LaAuS2 (R-3m, No. 166) by r2SCAN meta-GGA -> unit-cell edge length a 4.448 angstrom, unit-cell edge length c 21.77 angstrom, calculated density 5.341 g/cm3, mean nearest-neighbour distance 2.434 angstrom
Rh2Cu3 (R-3m, No. 166) by r2SCAN meta-GGA -> unit-cell edge length a 2.630 angstrom, unit-cell edge length c 31.46 angstrom, calculated density 10.48 g/cm3, mean nearest-neighbour distance 2.558 angstrom, minimum distance from Rh to its nearest neighbors 2.627 angstrom, largest Rh–ligand distance in the first coordination shell 2.673 angstrom
PbSnSSe (R-3m, No. 166), -1% (0001) biaxial strain by r2SCAN meta-GGA -> unit-cell edge length a 4.197 angstrom, unit-cell edge length c 41.97 angstrom, calculated density 6.798 g/cm3, mean nearest-neighbour distance 2.962 angstrom, minimum distance from Sn to its nearest neighbors 2.916 angstrom, largest Sn–ligand distance in the first coordination shell 2.993 angstrom
ZrRuFeSi (Imm2, No. 44) by HSE06 hybrid DFT -> unit-cell edge length a 6.039 angstrom, calculated density 8.331 g/cm3, mean nearest-neighbour distance 2.615 angstrom, average bond length from Zr to its 8 closest atoms 2.615 angstrom
TiMoGeC3 (P3m1, No. 156), +1.6% (0001) biaxial strain by r2SCAN meta-GGA -> unit-cell edge length a 3.398 angstrom, unit-cell edge length c 15.44 angstrom, calculated density 5.430 g/cm3, mean nearest-neighbour distance 2.021 angstrom, minimum distance from Ge to its nearest neighbors 1.983 angstrom, largest Ge–ligand distance in the first coordination shell 2.093 angstrom
Ti3CN2 (P-3m1, No. 164) by r2SCAN meta-GGA -> unit-cell edge length a 3.015 angstrom, unit-cell edge length c 7.388 angstrom, calculated density 5.242 g/cm3, mean nearest-neighbour distance 2.120 angstrom
magnesium cyanamide (R-3m, No. 166), uniaxial strain ∥ [0001]: -1% by HSE06 hybrid DFT -> unit-cell edge length a 3.280 angstrom, unit-cell edge length c 13.96 angstrom, calculated density 2.463 g/cm3, mean nearest-neighbour distance 1.463 angstrom, minimum distance from C to its nearest neighbors 1.220 angstrom, largest C–ligand distance in the first coordination shell 1.220 angstrom [experimental value: unstrained MgCN2 (R-3m): a = 3.273, c = 14.128 Å (powder X-ray diffraction)]
MgHg6Te7 (R3m, No. 160), uniaxial strain ∥ [0001]: +0.8% by r2SCAN meta-GGA -> unit-cell edge length a 4.634 angstrom, unit-cell edge length c 79.92 angstrom, calculated density 7.109 g/cm3, mean nearest-neighbour distance 2.839 angstrom, minimum distance from Te to its nearest neighbors 2.810 angstrom, largest Te–ligand distance in the first coordination shell 2.868 angstrom
Cu3In (I4/mmm, No. 139) by r2SCAN meta-GGA -> unit-cell edge length a 3.850 angstrom, unit-cell edge length c 7.457 angstrom, calculated density 9.177 g/cm3, mean nearest-neighbour distance 2.680 angstrom
Rh2In2Sn (P-3m1, No. 164), +3% (0001) biaxial strain by r2SCAN meta-GGA -> unit-cell edge length a 4.593 angstrom, unit-cell edge length c 5.446 angstrom, calculated density 9.248 g/cm3, mean nearest-neighbour distance 2.728 angstrom, minimum distance from Rh to its nearest neighbors 2.720 angstrom, largest Rh–ligand distance in the first coordination shell 3.064 angstrom
SnSi3 (P3m1), at 1 GPa by r2SCAN meta-GGA -> unit-cell edge length a 4.007 angstrom, unit-cell edge length c 6.662 angstrom, calculated density 3.638 g/cm3, mean nearest-neighbour distance 2.412 angstrom, minimum distance from Si to its nearest neighbors 2.353 angstrom, largest Si–ligand distance in the first coordination shell 2.595 angstrom
ordered Sn0.8Ge0.2Te (I4, No. 79) by DFT (PBEsol) -> unit-cell edge length a 9.828 angstrom, unit-cell edge length c 6.254 angstrom, calculated density 6.518 g/cm3, mean nearest-neighbour distance 2.988 angstrom
pyroxene-type BiGaO3 by r2SCAN meta-GGA -> unit-cell edge length a 5.432 angstrom, unit cell dimension b 5.141 angstrom, unit-cell edge length c 9.968 angstrom, calculated density 7.796 g/cm3, mean nearest-neighbour distance 1.917 angstrom [experimental value: a = 5.416, b = 5.133, c = 9.937 Å (time-of-flight neutron powder diffraction, on the paper's own axes)]
Nb2AuC (R-3m) by r2SCAN meta-GGA -> unit-cell edge length a 3.165 angstrom, unit-cell edge length c 20.79 angstrom, calculated density 10.90 g/cm3, mean nearest-neighbour distance 2.363 angstrom, minimum distance from Nb to its nearest neighbors 2.175 angstrom, largest Nb–ligand distance in the first coordination shell 2.175 angstrom
Rb2TeF4Br2 (I4/mmm, No. 139) by r2SCAN meta-GGA -> unit-cell edge length a 7.326 angstrom, unit-cell edge length c 9.289 angstrom, calculated density 3.560 g/cm3, mean nearest-neighbour distance 2.387 angstrom, average bond length from Rb to its 4 closest atoms 2.820 angstrom
Ag3CuAl2 (P3m1, No. 156) by DFT (PBEsol) -> unit-cell edge length a 2.850 angstrom, unit-cell edge length c 13.30 angstrom, calculated density 7.828 g/cm3, mean nearest-neighbour distance 2.717 angstrom